DFT results

Ge4Ir2Ni (C2/m) was studied in r2SCAN, where its volume equals 17 Å³ per atom.
C14H16N8O4Pt (P-1) was studied in r2SCAN+rVV10, where its volume equals 10 Å³ per atom. Measurements on it find a volume of 10.41 Å³/atom (150 K, diffraction).